DFT results

Q: What does MS1 give for SrZn2O3 (Immm) (-3% biaxial strain in the (001) plane)?
A: The E_strain is 12.74 meV atom⁻¹ and the avg. in-plane stress (+ = tension) is -5.916 GPa.

Q: What does r²SCAN give for Na2SnCl4F2 (C2/m)?
A: The V/N is 21 Å³/atom.

Task: estimate the PET-OMat-S (machine-learned potential) result for GdYIr3Ga (R3m).
Answer: V/N 18 Å³/atom

Task: estimate the r²SCAN result for LiSrAs (P4/nmm) (constrained to the LiSrP lattice) (remark: without LO-TO splitting).
Answer: highest phonon wavenumber at q = 0 (without LO–TO splitting) 420 cm-1

Q: What does SevenNet-0 (machine-learned potential) give for eta-AuSn4 (Ccce)?
A: The ΔEf is -0.1 eV per atom.
Experiment gives AuSn4 (Aea2) a formation enthalpy of -39.5 kJ/mol (by solution calorimetry).

Q: What does MACE-MPA-0 (machine-learned potential) give for CaRhSi (P4/nmm) (remark: without LO-TO splitting)?
A: The highest phonon wavenumber at q = 0 (without LO–TO splitting) is 300 cm-1.

Q: What does LDA (VWN) give for Ca3ZnO (Pm-3m)?
A: The calculated band gap is 0.0 eV.

Q: What does LDA give for Na2MgHgF6 (R3) (+1% uniaxial strain along [1-100])?
A: The E_strain is 0.241 meV atom⁻¹ and the uniaxial stress σ (positive in tension) is 0.627 GPa.

Q: What does r²SCAN give for In4AlAs5 (R3m)?
A: The lowest q = 0 optical phonon frequency ν_opt (minus sign if imaginary) is 33.84 cm-1.

Q: What does r²SCAN give for Ca2CoO3 (Immm)?
A: The V/N is 12 Å³/atom.
In the lab, Ca2CoO3 (Cm) shows a volume of 19.71 Å³/atom (diffraction).

Q: What does GGA-PBEsol give for CsRbLi2Zn2S4 (C2)?
A: The ⟨ε∞⟩ is 4.599 and the long-wavelength refractive index n∞ averaged over polarisation directions is 2.144.

Task: estimate the BEEF-vdW result for Ag2In2Sb (P-3m1) (remark: doubtful: it relaxed to a cell whose proportions differ from the given one's by over 8%).
Answer: V/N 26 Å³/atom

Task: estimate the PET-OMat-S (machine-learned potential) result for Ti3Ru (Immm).
Answer: V/N 16 Å³/atom

Task: estimate the PET-MAD-S 1.6 (machine-learned potential) result for SrLa2InN (P4/mmm).
Answer: V/N 27 Å³/atom

Task: estimate the LDA result for BeHgGeS4 (I-4).
Answer: electron effective mass m* 0.19 mₑ

Task: estimate the HSE06 result for ordered CaMgSn0.5Ge0.5 (Imma).
Answer: V/N 26 Å³/atom

Task: estimate the RPA@r2SCAN result for NaLaHf2O6 (R3) (remark: doubtful: it includes the strain energy of another functional's geometry).
Answer: ΔEf -3.5 eV per atom

Q: What does GGA-PBEsol give for TiPdAs (P-62m)?
A: The electronic DOS in a window of about ±0.2 eV centered on the Fermi energy is 0.918 states/eV per atom, the electron spin polarization in an energy window around EF is 6.08 % and the maximum site-projected spin moment is 0.178 μ_B.

Task: estimate the GGA-PBEsol result for MgCd5Te6 (C222).
Answer: calculated minimum vertical band gap 0.924 eV

Q: What does r²SCAN give for SbNbO4 (Cmc21) (+0.8% equibiaxial strain in (001))?
A: The V/N is 14 Å³/atom.
As measured, unstrained SbNbO4 (Pna21) has a volume of 13.47 Å³/atom (diffraction).

Task: estimate the r²SCAN result for CsAlTe2 (C2/c) (remark: without LO-TO splitting).
Answer: highest phonon wavenumber at q = 0 (without LO–TO splitting) 359 cm-1

Task: estimate the PET-OMat-S+D3(BJ) (machine-learned potential) result for ordered Mg0.2Cd0.6Hg0.2Te (R3m) (remark: without LO-TO splitting).
Answer: highest phonon wavenumber at q = 0 (without LO–TO splitting) 265 cm-1

Task: estimate the PET-OMAD-S (machine-learned potential) result for LuBS3 (C2/m).
Answer: K0 67 GPa

Q: What does r2SCAN+D3(BJ) give for bismuth selenide bromide (BiSeBr) (P63mc) (+0.75% equibiaxial strain in (0001))?
A: The V/N is 32 Å³/atom.